Compound & Space group & Functional & Atomic volume [A^3/atom] & expt. \\
\hline
Mg5 N2 P2 Zn1 & I422 & r2SCAN+rVV10 & 14 & - \\
B6 K1 P1 Si1 & R3m & r2SCAN+rVV10 & 13 & - \\
Bi2 Sn2 Te5 & P$\bar{3}$m1 & HSE06 & 35 & - \\
B2 Fe1 Ni1 & Pmc2$_{1}$ & PBE & 8 & - \\
Mn1 Rb1 Sb1 Se3 & Cmc2$_{1}$ & r2SCAN+rVV10 & 29 & - \\
KInSe2 & I-42d & HSEsol & 32 & KInSe2 (C2/c): volume = 31.17 Å³/atom (diffraction) \\
antimony monoiodide & C2/m & optB86b-vdW & 38 & - \\
Al1 Li6 O6 Y1 & R3 & r2SCAN & 10 & - \\